According to DFT (PBEsol), PdCu4 (P42/m) (-2.4% biaxial strain in the (001) plane) has an atomic volume of 12 Å³ per atom. Experimentally, unstrained PdCu4 (P42/m) has a volume of 12.44 Å³/atom (diffraction).
At the MACE-MPA-0 (machine-learned potential) level, CrPd9Au2 (P4/mmm) shows an atomic volume of 16 Å³ per atom.
At the AM05 level, CaYSe2 (P4/mmm) shows an atomic volume of 24 Å³ per atom.
At the PET-MAD-S 1.6 (machine-learned potential) level, CsIH6 (R-3m) shows an atomic volume of 19 Å³ per atom.
At the DFT (LDA) level, calcite-type indium(III) borate (ε_[1-100] = +2%, uniaxial) shows an atomic volume of 10 Å³ per atom. Experimentally, unstrained InBO3 (R-3c) has a volume of 10.36 Å³/atom (296 K, diffraction).
According to EAM (force field), PtPd2Au (P4/mmm) (+1% biaxial strain in the (001) plane) has an atomic volume of 15 Å³ per atom.
According to DFT (PBEsol), K2TeBr4I2 (C2/m) (-3% biaxial strain in the (010) plane) has an atomic volume of 35 Å³ per atom.
According to PET-OMAD-S (machine-learned potential), TiPt3Al5 intermetallic (Imm2, No. 44) (ε_[100] = +2%, uniaxial) has an atomic volume of 17 Å³ per atom.
At the DFT (PBEsol) level, the lanthanum indium nitride La6In2N (Fm-3m, No. 225) shows an atomic volume of 29 Å³ per atom.
According to DFT (PBEsol), Mn3GaVSe8 (R3m) (-1% biaxial strain in the (0001) plane) (remark: doubtful) has an atomic volume of 19 Å³ per atom.
At the SevenNet-l3i5 (machine-learned potential) level, Hg5Se3Te2 (Imm2) (at 2 GPa) shows an atomic volume of 32 Å³ per atom.
At the DFT (PBEsol) level, the iridium germanide Ir8Ge (I4/mmm, No. 139) shows an atomic volume of 14 Å³ per atom.
According to DFT (r2SCAN), ScMn2B6 (Immm) (no spin) has an atomic volume of 8 Å³ per atom.
According to DFT (r2SCAN), La3CuHfSe7 (P63) has an atomic volume of 27 Å³ per atom.
At the PET-OMat-S (machine-learned potential) level, TaNb2Mo3 intermetallic (I4/mmm, No. 139) (I4/mmm chemical order, 56% hetero-pairs) shows an atomic volume of 17 Å³ per atom.
At the PET-OMat-S (machine-learned potential) level, MgHfPtZn intermetallic (P4/nmm, No. 129) shows an atomic volume of 18 Å³ per atom.
According to r2SCAN+rVV10, CuGeOS (P4/nmm, No. 129) has an atomic volume of 18 Å³ per atom.
At the hybrid DFT (HSE06) level, Ta4CoW5 intermetallic (P4/mmm, No. 123) shows an atomic volume of 16 Å³ per atom.
At the PET-OMat-S (machine-learned potential) level, HgMg3S3Se (Amm2, No. 38) shows an atomic volume of 25 Å³ per atom.
According to DFT (r2SCAN), PbSi2Ge3 (C222_1, No. 20) has an atomic volume of 24 Å³ per atom.
At the PET-MAD-S 1.6+D3(BJ) (machine-learned potential) level, C6H11NO2 (P-1) shows an atomic volume of 8 Å³ per atom. When it is measured, the volume is 8.07 Å³/atom (293 K, diffraction).
According to TPSS, niobium monoarsenide (I4_1md, No. 109) has an atomic volume of 18 Å³ per atom. In experiments on it, the volume is 17.39 Å³/atom (diffraction).
According to PET-OMat-S (machine-learned potential), Zn4Hg4Se7Te (P3m1, No. 156) has an atomic volume of 28 Å³ per atom.
At the DFT (PBEsol) level, Cu2CoS3 (Pmmn) shows an atomic volume of 17 Å³ per atom.